First-principles data

At the PW91 level, rock-salt niobium nitride shows a cell volume per atom of 10.8 Å³ per atom. Measurements on it find a volume of 10.50 Å³/atom (diffraction).